DFT results

Task: estimate the GGA-PBE result for ordered In0.5Ga0.5P0.5As0.5 (R3m, No. 160).
Answer: mass density 4.795 g/cc, mean nearest-neighbour distance 2.506 Å, lattice parameter a 4.131 Å, length of lattice vector c 20.41 Å and average distance from the Ga site to its 4 nearest neighbors 2.487 Å

Q: What does GGA-PBE give for ordered GaAs0.5Sb0.5 (Pmc21, No. 26)?
A: The lattice parameter a is 4.223 Å, the unit-cell parameter b is 7.301 Å, the length of lattice vector c is 6.950 Å, the mass density is 5.210 g/cc, the mean nearest-neighbour distance is 2.543 Å and the d_min(As–first shell) is 2.494 Å.

Task: estimate the vdW-DF result for hexagonal close-packed Zn (+2.25% biaxial strain in the (11-20) plane, other dimensions held).
Answer: density of electronic states g(E) within roughly 0.2 eV on either side of the Fermi level 0.231 states/eV per atom, Fermi velocity averaged over the Fermi surface 12.70 10⁵ m/s, elastic strain energy 11.51 meV per atom and average in-plane stress (tensile positive) 3.875 GPa

Q: What does CHGNet 0.3.0 (machine-learned potential) give for ordered NiGe0.25Si0.75 (P21, No. 4) (-4.5% biaxial strain in the (001) plane, other dimensions held)?
A: The elastic strain energy is 53.47 meV per atom and the average in-plane stress (tensile positive) is -17.75 GPa.

Task: estimate the GGA-PBEsol result for RbCuTiN2 (P-4m2, No. 115) (+1.6% biaxial strain in the (110) plane).
Answer: (110) out-of-plane strain -0.426 %

Q: What does DFT-LDA give for VSnSe4 (P-3m1, No. 164)?
A: The magnetic moment is 0.18 Bohr magnetons per atom.

Task: estimate the DFT-LDA result for ordered Mg0.875Zn0.125O (P2/m, No. 10).
Answer: theoretical direct band gap 3.342 eV

Q: What does GGA-PBE give for YFe3Sn2 (P-62m, No. 189)?
A: The E_form is -0.13 eV atom⁻¹.

Q: What does PET-OMat-S (machine-learned potential) give for breithauptite (NiSb) (P63/mmc) (-1.5% biaxial strain in the (0001) plane)?
A: The V/N is 17.3 Å3/atom.
Experiment gives unstrained NiSb (P63/mmc) a volume of 17.28 Å³/atom (diffraction).

Task: estimate the MACE-MPA-0 (machine-learned potential) result for Pd3Co5Si8 (Cm, No. 8) (+2% uniaxial strain along [100]).
Answer: elastic strain energy 1.568 meV per atom and uniaxial stress (tension positive) 2.062 GPa

Q: What does r2SCAN meta-GGA give for antifluorite Mg2Pb?
A: The theoretical electronic band gap is 0.25 eV.

Q: What does MACE-MPA-0 (machine-learned potential) give for CaMgV2P4 (P4/mmm, No. 123)?
A: The V/N is 17.5 Å3/atom.

Q: What does revPBE give for ScN (Fm-3m, No. 225) (on the lattice of TiN)?
A: The density of electronic states g(E) within roughly 0.2 eV on either side of the Fermi level is 0.038 states/eV per atom, the GH is 227.2 GPa, the Hill-averaged Young's modulus is 568.6 GPa, the C11 is 800.4 GPa, the C12 is 171.9 GPa and the C44 is 182.4 GPa.

Q: What does GGA-PBE give for ferroselite (FeSe2) (remark: doubtful)?
A: The CBM effective mass is 1.35 m_0.

Q: What does PBE+U give for Cs3CoZn2F9 (P63/mmc)?
A: The theoretical band gap on the k-point mesh, which may exceed the true gap (0 if below 0.1 eV) is 3.54 eV.

Task: estimate the GGA-PBE result for ordered AlAs0.75Sb0.25 (Pmm2, No. 25) (-2.4% biaxial strain in the (100) plane) (remark: doubtful).
Answer: orientationally averaged electronic relative permittivity εr,∞ 10.29

Q: What does PBEsol+SOC give for MgSn3O4 (P4mm) (at 1.5 GPa)?
A: The theoretical electronic band gap is 0.78 eV.

Task: estimate the GGA-PBEsol result for Rb4Sb3Br3 (Cm, No. 8).
Answer: V/N 39.8 Å3/atom

Task: estimate the PET-OMat-S (machine-learned potential) result for Hf2Zr3In (P-6m2, No. 187).
Answer: V/N 23.1 Å3/atom

Q: What does GGA-PBEsol give for a nanosheet of TiNBr?
A: The ionization energy is 6.31 eV.

Q: What does r2SCAN meta-GGA give for RuFe2Pd (P4/mmm, No. 123) (at 8 GPa) (remark: doubtful)?
A: The density of electronic states g(E) within roughly 0.4 eV on either side of the Fermi level is 0.709 states/eV per atom and the highest spin magnetic moment among all atomic sites is 3.359 μ_B.

Task: estimate the GGA-PBEsol result for rutile GeO2 (+1.6% uniaxial strain along [100], other dimensions held).
Answer: min. optical phonon freq. at Γ (imag. as negative) 150.8 cm⁻¹

Task: estimate the PET-MAD-S 1.6+D3(BJ) (machine-learned potential) result for Hf3SnO8 (Amm2, No. 38) (+2.4% biaxial strain in the (001) plane).
Answer: V/N 11.6 Å3/atom

Q: What does CHGNet 0.3.0 (machine-learned potential) give for CsCl-type ScPt?
A: The C11 is 141.7 GPa, the C12 is 151.0 GPa and the C44 is 17.71 GPa.